{"compound": "Al2Te3", "space_group": "No. 146", "method": "HSE06@PBE", "theoretical largest gap near E_F [eV]": 1.423, "theoretical E_gap (HOMO-LUMO) [eV]": 1.423, "measured": "Al2Te3 (hexagonal, P63mc): band gap = 2.3 eV"}
{"compound": "Al2As4BGa", "space_group": "No. 6", "system": "neutral V_Ga, 32-atom cell", "method": "r2SCAN", "theoretical largest gap near E_F [eV]": 0.542, "theoretical E_gap (HOMO-LUMO) [eV]": 0.000}
{"compound": "GeSi13", "space_group": "No. 160", "method": "PBE0", "theoretical largest gap near E_F [eV]": 1.859, "theoretical E_gap (HOMO-LUMO) [eV]": 1.859}
{"compound": "S2Se2Te3Zn7", "space_group": "No. 1", "method": "BLYP", "theoretical largest gap near E_F [eV]": 0.993, "theoretical E_gap (HOMO-LUMO) [eV]": 0.993}
{"compound": "GeSi6", "space_group": "No. 8", "system": "neutral Si_Ge (site 2 of 2), 42-atom cell", "method": "rSCAN", "theoretical largest gap near E_F [eV]": 0.726, "theoretical E_gap (HOMO-LUMO) [eV]": 0.726}
{"compound": "Al3As2P", "space_group": "No. 21", "system": "neutral V_As (site 2 of 3), 24-atom cell", "method": "HSE06", "theoretical largest gap near E_F [eV]": 0.539, "theoretical E_gap (HOMO-LUMO) [eV]": 0.000}
{"compound": "ordered InSe0.75S0.25", "space_group": "No. 156", "method": "HSE06@PBE", "theoretical largest gap near E_F [eV]": 0.994, "theoretical E_gap (HOMO-LUMO) [eV]": 0.994}
{"compound": "WMoS3Se", "space_group": "P3m1", "system": "Fe substituting for Mo, 1 in 4", "method": "PBE0", "remark": "doubtful", "theoretical largest gap near E_F [eV]": 0.761}
{"compound": "ordered Mg0.5Zn0.5O", "space_group": "No. 156", "system": "N_O (site 7 of 8), 12.5% N", "method": "PBEsol+D3(BJ)", "theoretical largest gap near E_F [eV]": 0.748, "theoretical E_gap (HOMO-LUMO) [eV]": 0.000, "measured": "Mg0.5Zn0.5O (alloy, P63mc): band gap = 4.5 eV (film)"}
{"compound": "InN7Sc3Y3", "space_group": "No. 160", "method": "PBE", "theoretical largest gap near E_F [eV]": 0.327, "theoretical E_gap (HOMO-LUMO) [eV]": 0.327}
{"compound": "Pb4S2SnTe3", "space_group": "No. 12", "method": "HSE06@PBE", "theoretical largest gap near E_F [eV]": 0.516, "theoretical E_gap (HOMO-LUMO) [eV]": 0.516}
{"compound": "GeHfO8TiZr", "space_group": "No. 5", "method": "PBE0", "theoretical largest gap near E_F [eV]": 5.641, "theoretical E_gap (HOMO-LUMO) [eV]": 5.641}